PBEsol run on Fe2AlB2 (space group Cmmm) finished: net magnetic moment μ = 0.47 μ_B/atom; vs observed: saturation moment per atom = 0.5 μB (orthorhombic AlFe2B2 type, powder, SQUID magnetometry)